r²SCAN+U run on Cs₂MnO₄ (#9) finished: hole effective mass at 15° from [101̄] = 7.9 m_0, effective mass of holes in the b direction = 22 m_0, hole effective mass at 22° from the a* axis = 27 m_0
r²SCAN+U+rVV10 run on Cr3TeI6Cl (P3m1) finished: ab-plane hole mass = 1.4 m_0, mh* (∥ c) = 2.6 m_0
r²SCAN+rVV10 run on Tl2Sr3Cl8 (C2/m) finished: hole effective mass along a = 1.6 m_0, out-of-plane hole effective mass (⊥ ab) = 5.0 m_0, effective mass of holes in the b direction = 5.5 m_0
r2SCAN run on AgV₂AsO₈ (#164) finished: ab-plane hole mass = 16 m_0, mh* (∥ c) = 3.6 m_0
r²SCAN+rVV10 run on LaAgTe2 (P2/m) finished: hole effective mass at 12° from the a* axis = 0.55 m_0, mh* perpendicular to that direction = 1.2 m_0
r²SCAN+rVV10 run on AgAlCl₄ (#82) finished: ab-plane hole mass = 4.5 m_0, mh* (∥ c) = 14 m_0
r²SCAN+rVV10 run on SrSn₂S₃ (#14) finished: effective mass of holes in the b direction = 0.25 m_0, hole effective mass at 18° from [101] = 0.30 m_0, effective hole mass mh parallel to [101̄] = 0.42 m_0
r²SCAN+rVV10 run on CdAs₂ (#98) finished: ab-plane hole mass = 0.63 m_0, mh* (∥ c) = 0.27 m_0 [experimental value: hole mass 0.346 m_e (in the basal plane, cyclotron resonance), hole mass 0.094 m_e (along c, cyclotron resonance)]
r2SCAN run on BaBi₂Al₂O₇ (#155) finished: ab-plane hole mass = 13 m_0, mh* (∥ c) = 7.4 m_0
r2SCAN run on Gd2W2O9 (P21/c) finished: hole effective mass at 11° from [101̄] = 1.8 m_0, hole effective mass at 21° from the a* axis = 7.3 m_0
r²SCAN+U run on VWO₄ (#2) finished: hole effective mass mh* at 20° from [100] = 4.8 m_0, valence-band hole effective mass at an angle of 22° to c = 6.5 m_0, hole mass 19° off the (010) normal = 14 m_0
r²SCAN+rVV10 run on C₁₄H₁₀O₂ (#2) finished: hole effective mass at 6° from [011̄] = 1.4 m_0, hole effective mass at 13° from [011] = 6.0 m_0, hole effective mass at 14° from the a* axis = 9.8 m_0
r²SCAN+rVV10 run on Ag₂HgSI₂ (#36) finished: hole effective mass along a = 1.3 m_0, effective mass of holes in the b direction = 1.8 m_0, mh* (∥ c) = 2.2 m_0
r2SCAN run on Na2USiO6 (I41/acd) finished: ab-plane hole mass = 6.8 m_0, mh* (∥ c) = 8.4 m_0
r²SCAN+U run on Mg₃₀NiTiO₃₂ (#123) finished: mh* (∥ c) = 0.79 m_0
r²SCAN+rVV10 run on ZnSnSbAs (#9) finished: valence-band hole effective mass at an angle of 13° to c = 0.074 m_0, effective mass of holes in the b direction = 0.44 m_0, hole effective mass at 13° from the a* axis = 1.1 m_0
r2SCAN run on Sr2CePtO6 (C2/m) finished: hole effective mass at 3° from the a* axis = 1.6 m_0, valence-band hole effective mass at an angle of 3° to c = 3.6 m_0, effective mass of holes in the b direction = 3.8 m_0
r²SCAN+rVV10 run on Rb₃Pm₂HoTe₆ (#12) finished: effective mass of holes in the b direction = 0.38 m_0, hole effective mass along a = 0.38 m_0, out-of-plane hole effective mass (⊥ ab) = 2.4 m_0
r2SCAN run on RbPuP₂S₇ (#14) finished: mh* (∥ c) = 30 m_0
r2SCAN run on K₃IO₅ (#129) finished: ab-plane hole mass = 3.3 m_0
r2SCAN run on high-temperature monoclinic BiPO₄ finished: valence-band hole effective mass at an angle of 9° to c = 0.56 m_0, effective mass of holes in the b direction = 0.80 m_0, hole effective mass at 9° from the a* axis = 2.9 m_0
r2SCAN run on LiSrP₃O₉ (#2) finished: hole effective mass at 21° from [110] = 6.8 m_0, hole effective mass at 27° from [11̄0] = 13 m_0, effective mass of holes at 14° to the ab-plane normal = 48 m_0
r²SCAN+U run on Rb₂MnF₅ (#123) finished: mh* (∥ c) = 1.0 m_0
r²SCAN+rVV10 run on Ba₂SiTe₂Se₂ (#11) finished: effective mass of holes in the b direction = 0.34 m_0, effective mass of holes at 2° to the ab-plane normal = 1.2 m_0, hole effective mass mh* at 2° from [100] = 1.8 m_0
r²SCAN+rVV10 run on C₁₆H₁₇N (#4) finished: hole effective mass along a = 3.0 m_0, effective mass of holes in the b direction = 17 m_0
r²SCAN+U run on La₂CoRuO₈ (#2) finished: hole effective mass at 8° from [101] = 2.2 m_0, hole effective mass at 26° from the a* axis = 3.1 m_0, mh* (19° from b) = 7.5 m_0
r²SCAN+U+rVV10 run on RbBa₂MnCl₈ (#2) finished: mh* (2° from b) = 1.6 m_0, hole effective mass at 10° from [101̄] = 27 m_0, hole effective mass at 28° from [111] = 29 m_0
r²SCAN+rVV10 run on Cs3PmAc2Se6 (C2/m) finished: hole effective mass along a = 0.94 m_0, effective mass of holes in the b direction = 0.96 m_0, out-of-plane hole effective mass (⊥ ab) = 3.2 m_0
r2SCAN run on Na₃LiCe₂O₆ (#12) finished: hole effective mass mh* at 13° from [100] = 1.9 m_0, effective mass of holes in the b direction = 3.5 m_0, effective mass of holes at 13° to the ab-plane normal = 7.5 m_0
r²SCAN+rVV10 run on CsLuGeS₃ (#11) finished: effective mass of holes in the b direction = 0.43 m_0, effective hole mass mh parallel to [101] = 1.3 m_0
r²SCAN+U run on NaNiFeF₆ (#163) finished: ab-plane hole mass = 48 m_0
r2SCAN run on Cs₂NaCo(CN)₆ (#14) finished: hole effective mass mh* at 13° from [100] = 16 m_0, effective mass of holes in the b direction = 16 m_0, effective mass of holes at 13° to the ab-plane normal = 19 m_0